DFT results

GeSc2STe3 in R3m | rVV10 | lowest zone-centre optic mode frequency (negative when imaginary) 33.01 cm⁻¹
Ta2O5 in C2/m, +1% biaxial strain in the (100) plane | rVV10 | calculated bandgap 3.26 eV; vs experimental value: unstrained Ta2O5 (Amm2): band gap 4.0 eV (powder, diffuse reflectance)
CrMnCoSi in F-43m, cubic | SevenNet-0 (machine-learned potential) | lowest zone-centre optic mode frequency (negative when imaginary) 107.6 cm⁻¹
SrCoF<sub>6</sub> in R-3m, rhombohedral, uniaxial strain ε = +1.5% along [1-100] | PBEsol | density of states N(E) averaged over approximately E<sub>F</sub> ± 0.2 eV 0.778 states/eV per atom | spin polarisation in the vicinity of the Fermi level -99.97 % | largest local spin magnetic moment μ<sub>spin</sub> 0.735 Bohr magnetons
MoSiGe in P3<sub>2</sub>12, trigonal | HISS | mean atomic volume 13.8 Å³/atom
Rb<sub>2</sub>PdS<sub>2</sub> in Immm, orthorhombic, uniaxial strain ε = +0.5% along [100] | PBEsol | mean atomic volume 25.7 Å³/atom
PbZn<sub>3</sub>Se<sub>2</sub>STe in Cm, monoclinic | HSE06 | heat of formation -0.64 eV per atom
Sr<sub>3</sub>YAl<sub>8</sub> in P3m1, trigonal, in the Ca<sub>3</sub>YAl<sub>8</sub> lattice | HSE06 | calculated bandgap 0.00 eV
chalcopyrite CuBSe2 in I-42d | vdW-DF-cx (remark: without LO-TO splitting) | highest-frequency Γ mode without LO–TO splitting 585 cm⁻¹
In<sub>2</sub>Al<sub>4</sub>N<sub>3</sub>As<sub>3</sub> in P3m1, trigonal, in the Ga<sub>2</sub>Al<sub>4</sub>N<sub>3</sub>As<sub>3</sub> lattice | HSE06 | density of states N(E) averaged over approximately E<sub>F</sub> ± 0.4 eV 0.050 states/eV per atom
Hf2IrSi2 in Immm | PBEsol | bulk modulus K 197 GPa
Zr<sub>4</sub>N<sub>3</sub> in R-3m, rhombohedral, in the Ti<sub>4</sub>N<sub>3</sub> lattice | rev-vdW-DF2 | calculated bandgap 0.00 eV
WZn<sub>2</sub>Ga in P4/mmm, tetragonal | LDA | heat of formation 0.13 eV per atom
Cs<sub>2</sub>MgPbSe<sub>3</sub>S in Cm, monoclinic | PBEsol | longitudinal acoustic velocity (polycrystalline average) 2.633 km s⁻¹ | transverse wave speed c<sub>T</sub> in a polycrystalline solid 1.459 km s⁻¹ | θ<sub>D</sub> from the mean sound velocity 152.9 K
ordered ZrTa<sub>0.5</sub>Nb<sub>2.5</sub>O<sub>6</sub> in P1, triclinic | SevenNet-0 (machine-learned potential) | arithmetic mean of the Voigt and Reuss shear moduli 44.01 GPa | E<sub>VRH</sub> 117.6 GPa | highest Gamma-point phonon wavenumber of the calculated cell 625.1 cm⁻¹ | enthalpy of mixing ΔH<sub>mix</sub> from the R-3 end members ZrNb<sub>3</sub>O<sub>6</sub> and ZrTa<sub>3</sub>O<sub>6</sub> -5.742 meV per atom | Voigt-Reuss-Hill Poisson ratio ν<sub>VRH</sub> 0.336 | longitudinal acoustic velocity (polycrystalline average) 5.508 km s⁻¹
In4PN2Sb in Pm | PBEsol | bulk modulus K 76 GPa
tetragonal PdBaGeSi2 in I4mm, tetragonal | HSE06 | bulk modulus K 79 GPa
In<sub>4</sub>Ga<sub>2</sub>AlAsSb<sub>6</sub> in Cm, monoclinic | HISS | calculated bandgap 0.86 eV
TiCu<sub>2</sub>Ga in F-43m, cubic | HSE06 | lowest zone-centre optic mode frequency (negative when imaginary) 159.0 cm⁻¹
Nb<sub>5</sub>Ni in Cmmm, orthorhombic, (001) in-plane biaxial strain of -2% | HSE06 | calculated bandgap 0.00 eV
infinite-layer SrCuO2 in P4/mmm, +1.6% biaxial strain in the (001) plane | HSE06 | calculated bandgap 0.00 eV; vs experimental value: unstrained SrCuO2 (phase not stated): optical gap 1.8 eV (charge-transfer gap)
ordered Mg<sub>0.25</sub>Cd<sub>0.5</sub>Zn<sub>0.25</sub>O in Imma, orthorhombic | MACE-MPA-0 (machine-learned potential) (remark: without LO-TO splitting) | highest-frequency Γ mode without LO–TO splitting 473 cm⁻¹
CuNb2S5O in P1, +3% uniaxial strain along [010] | PBEsol+U | density of states N(E) averaged over approximately E<sub>F</sub> ± 0.2 eV 0.313 states/eV per atom
CuAgB2S2Se2 in C2 | r2SCAN | static relative permittivity 9.9
BiCrO<sub>3</sub> in R3c, rhombohedral | PBEsol | net spin moment 0.00 Bohr magnetons per atom; vs experimental value: BiCrO3 (C2/c): saturation moment per atom 0.01 μB (in a saturating field, approximate weak net moment of antiferromagnet, below 120 K)
Cu2CdGeTe2Se2 in C2 | BLYP+D3(BJ) | mean atomic volume 26.2 Å³/atom
Cr<sub>2</sub>WNi<sub>9</sub> in P-3m1, trigonal | r2SCAN | net spin moment 0.53 Bohr magnetons per atom
PbCl<sub>2</sub> in P2<sub>1</sub>/m, monoclinic, ε<sub>biax</sub> = +1.5% in the (100) plane, all other strains zero | vdW-DF2 (remark: without LO-TO splitting) | highest-frequency Γ mode without LO–TO splitting 179 cm⁻¹
VRe in Pm-3m, cubic | PBEsol+DMFT | largest screened d-shell local moment in the paramagnetic phase 0.075 Bohr magnetons | largest instantaneous d-shell moment m<sub>inst</sub> 1.755 Bohr magnetons | quasiparticle mass enhancement 1/Z 1.084
La2GaSi3 in Pmm2, on the lattice of Sr2GaSi3 | rev-vdW-DF2 | density of states N(E) averaged over approximately E<sub>F</sub> ± 0.2 eV 0.608 states/eV per atom
La<sub>2</sub>S<sub>2</sub>Te in Immm, orthorhombic | LAK | calculated bandgap 2.35 eV
L12 Pd3Sn in Pm-3m | r2SCAN | lowest zone-centre optic mode frequency (negative when imaginary) 105.3 cm⁻¹